Simulation summary

- tetragonal Sr2HfNbO6 (P4/mmm): DFT (PBEsol) V/N 13.4 Å³ per atom
- orthorhombic HfMoN2 (Pmmn), fixed HfZrN2 cell: DFT (PBEsol) D(E) averaged from about 0.2 eV below to about 0.2 eV above E_F 0.231 states/eV per atom
- orthorhombic GeIn2S2Te2 (Imm2): DFT-LDA (remark: doubtful: it includes the strain energy of another functional's geometry) ΔE_f -0.24 eV/atom
- WSTe, sheet: revPBE+SOC computed smallest direct gap 1.260 eV
- tetragonal Li2PdH4 (I4/mmm), -1.5% equibiaxial strain in (001): r2SCAN meta-GGA computed smallest direct gap 2.411 eV
- TaNb2C3 (P-6m2): r2SCAN meta-GGA elastic stiffness constant C33 736.8 GPa, elastic stiffness constant C44 47.21 GPa
- tetragonal MgLa2TiO6 (P4/mmm): PW91 computed smallest direct gap 1.900 eV
- tetragonal Sr2TiNbO6 (I4/m), +2% equibiaxial strain in (001): SevenNet-0 (machine-learned potential) strain energy E_s 8.020 meV per atom, average in-plane stress (tensile positive) 4.920 GPa
- trigonal ordered Mg0.5Zn0.5S0.5Se0.5 (P3m1), +1% equibiaxial strain in (0001): PET-OMat-S (machine-learned potential) strain energy E_s 1.404 meV per atom, average in-plane stress (tensile positive) 0.946 GPa
- rhombohedral germanium telluride, +1.5% equibiaxial strain in (0001): WC computed band-gap energy 0.55 eV; vs lab value: unstrained GeTe (distorted rock salt, R3m): band gap 0.6 eV
- tetragonal ordered Cd0.5Zn0.5Te (I-42d): HSE06@PBE computed smallest direct gap 1.801 eV
- rhombohedral NbWAl10 (R-3), -1% [0001] uniaxial strain: PET-OMat-S (machine-learned potential) V/N 15.8 Å³ per atom
- marcasite-type iron diphosphide (Pnnm): DFT (PBEsol) (remark: doubtful) orientationally averaged effective hole mass (harmonic average) 3.295 m0
- cubic double perovskite Cs2NaBiI6, +0.75% equibiaxial strain in (111): HSE06@PBE computed smallest direct gap 3.198 eV
- HfTiSiGe (Pmm2): DFT (PBE) D_calc 7.984 g/cm3, ⟨d_NN⟩ 2.647 Å, unit cell dimension a 3.766 Å, unit-cell edge length b 7.523 Å, c lattice constant 4.802 Å, mean distance d_avg of the 12 nearest atoms from the Hf site 2.934 Å
- rhombohedral CdZn6Se3Te4 (R3m), +3% equibiaxial strain in (0001): DFT (PBEsol) (remark: doubtful: the gap is so narrow that the bands may be inverted) orientationally averaged effective hole mass (harmonic average) 0.199 m0
- cubic Mg3SbH3 (Pm-3m): DFT (PBEsol) orientationally averaged effective hole mass (harmonic average) 0.564 m0, G_VRH 25.44 GPa, modulus of elasticity (Hill average) 62.92 GPa, elastic stiffness constant C11 88.86 GPa, elastic stiffness constant C12 15.27 GPa
- orthorhombic Ag2NiSn (Pmm2), +4.5% equibiaxial strain in (001): SevenNet-l3i5 (machine-learned potential) strain energy E_s 19.21 meV per atom, average in-plane stress (tensile positive) 3.981 GPa
- rhombohedral In3Al2NP4 (R3m): GFN1-xTB (tight binding) elastic stiffness constant C44 22.43 GPa, Poisson's ratio (Hill) 0.325, hardness (Vickers, empirical estimate) 4.019 GPa, longitudinal sound speed in the polycrystalline material 5.085 km s⁻¹, polycrystalline transverse sound velocity 2.589 km s⁻¹, Debye temperature Θ_D from the average sound velocity 306.3 K
- rhombohedral ordered Ga0.5Al1.5S3 (R3), +0.8% equibiaxial strain in (0001): SCAN computed smallest direct gap 2.510 eV
- NbSe2 (niobium diselenide), nanosheet, -1.2% in-plane biaxial strain: GFN1-xTB (tight binding) lowest q = 0 optical phonon frequency ν_opt (minus sign if imaginary) 112.1 1/cm
- trigonal ordered Cd0.5Hg0.5Te (P3m1), +1% [11-20] uniaxial strain: DFT (PBEsol) mean ε_trans -0.355 %
- Bi2S3 (bismuth(III) sulfide), nanosheet: DFT-LDA electron effective mass m* 0.14 m0
- Lu2RhCoC2 (Pmmm), -0.75% biaxial strain in the (100) plane: DFT (PBEsol) D(E) averaged from about 0.2 eV below to about 0.2 eV above E_F 0.514 states/eV per atom, strain energy E_s 2.055 meV per atom, average in-plane stress (tensile positive) -3.120 GPa
- AuCuSn2 (P-3m1), -1.6% biaxial strain in the (0001) plane: PET-MAD-S 1.6 (machine-learned potential) strain energy E_s 4.732 meV per atom, average in-plane stress (tensile positive) -2.315 GPa
- monoclinic ordered In0.5GaAl0.5O3 (Cm), -1.6% equibiaxial strain in (001): DFT (PBE) unit cell dimension a 12.32 Å, unit-cell edge length b 3.080 Å, c lattice constant 6.170 Å, D_calc 5.522 g/cm3, ⟨d_NN⟩ 1.893 Å, shortest Al–neighbor distance in the first coordination shell 1.823 Å
- orthorhombic Ca3Ga8 (Immm): DFT (PBEsol) V/N 20.8 Å³ per atom
- monoclinic SnSi5 (C2/m), +1.5% equibiaxial strain in (100): DFT-LDA strain energy E_s 5.406 meV per atom, average in-plane stress (tensile positive) 2.620 GPa
- cubic barium zirconate (Pm-3m), +0.5% [111] uniaxial strain: DFT (PBE) unit cell dimension a 4.239 Å, D_calc 6.027 g/cm3, ⟨d_NN⟩ 2.294 Å, shortest Ba–neighbor distance in the first coordination shell 2.991 Å, maximum distance from Ba to its first-shell neighbors 3.004 Å, mean ε_trans -0.130 %; vs lab value: unstrained BaZrO3 (Pm-3m): a = 4.19 Å; unstrained BaZrO3 (cubic, Pm-3m): density 6.26 g/cm³ (theoretical (X-ray) density)
- orthorhombic W2MoSi6 (C222), -0.5% [001] uniaxial strain: WC (remark: doubtful: it includes the strain energy of another functional's geometry) strain energy E_s 0.422 meV per atom
- ordered Hf0.5Ti0.5S3, nanosheet, -1% in-plane biaxial strain: DFT (PBEsol) (remark: doubtful) electron affinity χ 5.28 eV
- Sb2AsClI2 (Pmc21): PBE+rVV10L computed smallest direct gap 0.629 eV